First-principles data

We ran PBEsol on the (110) surface plane of B2 HgCa (13.1 Å thick film) and found that its surface energy is 0.66 J m-2.
When the V<sub>Au</sub> (q = 0) defect (10-fold site) in AgAu<sub>5</sub>Sb [P4/mmm] (28-atom simulation cell, with respect to the elemental phases) is calculated with r2SCAN+rVV10, the formation enthalpy is 0.46 eV.
When the Ta<sub>Gd</sub> defect (site 1 of 3) in monoclinic gadolinium(III) oxide [C2/m] (1-in-12 replacement) is calculated with HSE06 (remark: doubtful), the calculated maximum bandgap in the neighbourhood of the Fermi energy is 3.977 eV, the calculated HOMO-LUMO energy gap ΔE<sub>HL</sub> is 0.492 eV, the cell spin magnetic moment is 75 Bohr magnetons and the max. atomic spin moment m<sub>s</sub> is 6.837 Bohr magnetons. As measured, Gd2O3 (C2/m) has an optical gap of 5.1 eV (roughly, at an unstated temperature, by electron energy-loss spectroscopy, on a thinned polycrystal).
When the V<sub>Cs</sub> (q = 0) defect (next to 2 Br and 4 Cl) in ordered CsCl<sub>0.75</sub>Br<sub>0.25</sub> [Pm-3m] (32-atom simulation cell, with respect to the elemental phases) is calculated with PBEsol, the formation enthalpy is 5.07 eV.
We ran r2SCAN on the (100) surface plane of AuCsTe<sub>2</sub>Se [C2/c] (9.7 Å thick film) and found that its EA is 4.09 eV.
We ran r2SCAN on the (110) surface plane of CdBeSe<sub>2</sub> [I-42d] (4.0 Å thick film) and found that its surface energy is 0.35 J m-2.
We ran AM05 on the (11-20) surface plane of Ni<sub>3</sub>PdGeSi [P3m1] (4.0 Å thick film) (remark: doubtful: it includes the strain energy of another functional's geometry) and found that its surface energy is 1.94 J m-2.
When Pt5Al [P-62m] is calculated with r2SCAN, the lattice parameter along the a axis is 4.801 angstrom, the unit-cell parameter c is 4.521 angstrom, the volumetric mass density is 18.45 g/cc, the mean nearest-neighbor separation is 2.769 angstrom and the smallest interatomic separation is 2.769 angstrom.
When the (110) surface plane of zinc-blende cadmium(II) selenide [F-43m] (10.8 Å thick film) is calculated with LDA, the calculated energy band gap is 1.04 eV. Experimentally, bulk CdSe (zincblende, F-43m) has a band gap of 1.7 eV (300 K).
We ran r2SCAN on Al<sub>3</sub>CuCoRhHf<sub>3</sub> [P-6] and found that its DOS within ~0.4 eV of E<sub>F</sub> is 0.376 states/eV per atom.
When B substituting for C (next to 1 Si, 2 Ti and 1 W) in WTi2SiC4 [Pm] (1 in 16) is calculated with HSE06, the ΔE<sub>sub</sub> is 1.17 eV.
When Sr2BiSbV2O10 [P1] is calculated with LDA+U (remark: doubtful: it includes the strain energy of another functional's geometry), the ΔH<sub>mix</sub> relative to SrBiVO<sub>5</sub> (P-1) and SrSbVO<sub>5</sub> (P-1) is -4.665 meV atom⁻¹.
When the (10-10) surface plane of In<sub>2</sub>Rh [P-62m] (19.2 Å thick film) is calculated with r2SCAN, the WF is 4.29 eV.
We ran PET-MAD-S 1.6 (machine-learned potential) on SrCaAg3 [Cmcm] and found that its wavenumber of the lowest-lying optical phonon at the Brillouin zone centre (negative if imaginary) is 38.82 1/cm.
When the V<sub>As</sub> (q = 0) defect (site 3 of 4) in Zr<sub>7</sub>As<sub>4</sub> [P-1] (44-atom simulation cell) is calculated with HSE06, the DOS within ~0.4 eV of E<sub>F</sub> is 0.538 states/eV per atom.
We ran PBEsol on barium metastannate [C2/c] and found that its formation enthalpy is -2.16 eV atom⁻¹.